Computed values

Compound; Symmetry; System; Functional; Remark; Result; lab value
B2 IrSc; Pm3̄m; -; GGA-PBEsol; -; "phonon-limited resistivity at 300 K along the best direction 3.21 μΩ cm; ratio of the highest to the lowest resistivity by direction 1.00; phonon-limited resistivity at 77 K by Ziman's formula 0.52 μΩ cm; rise of the phonon-limited resistivity with temperature at 300 K 0.37 % per K; Drude lifetime of the electrons at 300 K 110.4 fs; plasma energy in PBEsol 3.71 eV"; -
CsAs₄O₆Cl; P6/mmm; -; r²SCAN+rVV10; -; magnetic moment 0.0 μB per atom; -
PdSrAsP; Amm2; -; r²SCAN+rVV10; -; "density 5.49 g/cm³; cohesive energy 4.17 eV/atom; states at Fermi level 0.162 per eV per atom"; -
CaSb₃O₄Br₃; I4mm; -; r²SCAN+rVV10; -; formation energy -1.6 eV per atom; -
NiMg₂La; Cmcm; -; r²SCAN; -; volume 22 Å³ per atom; volume 22.75 Å³/atom (diffraction)
NaLaCu2P2; P-3m1; -; r²SCAN; -; "density 5.09 g/cm³; energy above competing phases -12 meV/atom; cohesive energy 4.09 eV/atom; states at Fermi level 0.11 per eV per atom"; -
Tl₂Te₄Br; Cmmm; -; r²SCAN+rVV10; -; magnetic moment 0.0 μB per atom; -
mercury(I) sulfate; C2; -; HSE; -; magnetic moment 0.0 μB per atom; -
TcNb₂Ti₃; Cmmm; -; r²SCAN; -; volume 17 Å³ per atom; -
HgRbF₃; Cmce; -; r²SCAN; -; formation energy -2.1 eV per atom; -
selenium dioxide; Ama2; -; r²SCAN; -; static dielectric constant 10; -
Cu₄SI₂; C2; -; r²SCAN+D4, averaged at 300 K; -; mean hole mass 0.85 mₑ; -
AuAg₂I₃; C2; -; at 0 K, r²SCAN; -; "largest clamped Pockels coefficient r 5.52 pm/V; largest clamped n³r 67.3 pm/V; clamped n³r over the permittivity along the field in the best direction 7.68 pm/V"; -
3R-zirconium dichloride; -; -; r²SCAN+rVV10; -; magnetic moment 0.0 μB per atom; -
PtMn₃; P4̄m2; -; r²SCAN; -; "spin polarisation of the current 0.0 %; lowest plasma frequency of any direction 3.44 eV; highest plasma frequency of any direction 3.98 eV; resistivity times mean free path 13.9 10⁻¹⁶ Ω m²; resistivity times mean free path, along the best axis 13.2 10⁻¹⁶ Ω m²; resistivity times mean free path, along the worst axis 15.3 10⁻¹⁶ Ω m²"; -
Ca2TiSiO6; Fm-3m; -; HSE; -; calculated band gap 4.1 eV; -
InSiHS; Pmn21; -; r²SCAN+rVV10; -; "density 3.37 g/cm³; energy above competing phases 45 meV/atom; cohesive energy 3.53 eV/atom"; -
rock-salt lanthanum phosphide; Fm3̄m; -; GGA-PBEsol; -; volume 27 Å³ per atom; volume 27.34 Å³/atom (diffraction)
K2Ge2O5; Cc; -; r²SCAN+rVV10; -; volume 17 Å³ per atom; -
BaMg₂As₂O₈; R3̄; temperature: 300; r²SCAN; -; "lattice thermal conductivity in its best direction at 300 K by the Boltzmann equation in r2SCAN 4.21 W/(m K); mean lattice thermal conductivity with one isotope of each element at 300 K by the Boltzmann equation in r2SCAN 3.39 W/(m K); share of the heat-carrying phonons' scattering that is by four-phonon collisions at 300 K by the Boltzmann equation in r2SCAN 10 %; free path beyond which half of the heat is carried at 300 K by the Boltzmann equation in r2SCAN 10.9 nm"; -
Tl2Se2Br; I4/mmm; -; r²SCAN+rVV10, for the best-conducting or the mean polarisation; -; energy of the lowest plasmon for the best-conducting or the mean polarisation 2.72 eV; -
SnCuLiSe₃; Cm; -; r²SCAN; -; electron effective mass 0.16 electron masses; -
Fe4AlB4; Immm; -; PBEsol, Reuss's bound at 300 K; -; Reuss bulk modulus at 300 K by PBEsol 236.8 GPa; -
YBC; Cmcm; -; r²SCAN, from the optical spectrum; -; plasma energy of the free electrons 3.72 eV; -
Sn₅Cs; P6/mmm; -; r²SCAN+rVV10; -; "width of the hyperbolic range of photon energy 2.15 eV; chroma C* 2; lightness L* 85; redness a* 2; yellowness b* 1; least plasma energy over polarisations 1.92 eV"; -
SrIn3Sn2; Cmmm; -; r²SCAN; -; "density 6.60 g/cm³; energy above competing phases 112 meV/atom; cohesive energy 2.81 eV/atom; states at Fermi level 0.47 per eV per atom"; -
Cd₅PtLa₃; P6̄2m; -; GGA-PBEsol; -; formation energy -0.5 eV per atom; -
BiRhSc; F4̄3m; -; r²SCAN; -; formation energy -0.8 eV per atom; -
Al₅IrSc; P4/mmm; -; r²SCAN; -; magnetic moment 0.0 μB per atom; -
MoNb₈C₈; P3̄1m; wavelength: 633, thickness: 10; PBEsol, for the best-conducting or the mean polarisation; above a zero of ε1 at 2.77 eV that is too damped to count; energy of the lowest plasmon for the best-conducting or the mean polarisation 22.90 eV; -
AlNi₂V₂; I4/mmm; -; GGA-PBE; -; spin polarisation of the current, negative for the minority spin -6 %; -
Pd₂LaSi₂; I4/mmm; -; DFT-LDA; -; "density 7.77 g/cm³; states at Fermi level 0.51 per eV per atom"; -